Computed values

Compound	Space group	System	expt.	Functional	Remark	Cell volume per atom [Å3/atom]
MnPt2Co	P3m1	-	-	PET-OMat-S (machine-learned potential)	not the ground state	14
BaCoInF7	C2/c	-	-	PBE+U	-	15
ZrTi2NbN4	P2/m	-	-	PBEsol	-	10
CuS	P42/mmc	+1.5% uniaxial strain along [110]	unstrained CuS (P63/mmc): volume 17.01 Å³/atom (diffraction)	PBE+D4	-	18
cubic manganese monoselenide	Fm-3m	at a pressure of 3 GPa	MnSe (P63mc) at ambient pressure: volume 24.70 Å³/atom (diffraction)	PBEsol	-	17
2H-MoTe2	P63/mmc	+2% uniaxial strain along [11-20]	unstrained MoTe2 (P63/mmc): volume 24.96 Å³/atom (diffraction)	r2SCAN+rVV10	-	26
rhombohedral lutetium orthoaluminate	R3c	-	-	PBE	-	10
orthorhombic lead strontium zirconium oxide PbSrZr2O6	Cmmm	-	-	PBEsol	-	14